First-principles data

Compound & Space group & experiment & Theory & Result \\
\hline
Li2ScInBr6 & Cmc2_1 & - & r2SCAN+rVV10 & net magnetization 0.00 μB per atom \\
CoCl2·2H2O & Cmce & CoH4(ClO)2 (C2/m): ordered moment = 3.3 μB (single crystal, for Co, neutron diffraction), saturation moment per atom = 0.3333 μB (in a saturating field, 4 K, magnetization) & r2SCAN & maximum atomic magnetic moment μ_max 2.47 μ_B; volume magnetization μ0M 0.00 T; ferromagnetic stabilization energy relative to the lowest competing magnetic order -83 meV per magnetic atom \\